{"compound": "AuIn2", "space_group": "Fm-3m", "system": "(110) surface", "method": "r²SCAN+rVV10", "specific surface energy [J/m²]": 0.9}
{"compound": "BAs, doped with 10^18.5 cm⁻³ Be, grown at 900 °C with anion share 0 and 10^−3 bar of hydrogen, annealed at 575 °C", "method": "VASP (PBEsol)", "remark": "in holes, at the solubility limit", "log₁₀(doping limit/cm⁻³)": 19.87}
{"compound": "monoclinic SnCl4", "space_group": "P2_1/c", "system": "(10-2) facet", "method": "r²SCAN+rVV10", "specific surface energy [J/m²]": 0.2}
{"compound": "chalcopyrite AgAlSe2", "space_group": "I-42d", "method": "r²SCAN+rVV10", "cell volume per atom [A^3/atom]": 24, "measured": "volume 23.83 Å³/atom (diffraction)"}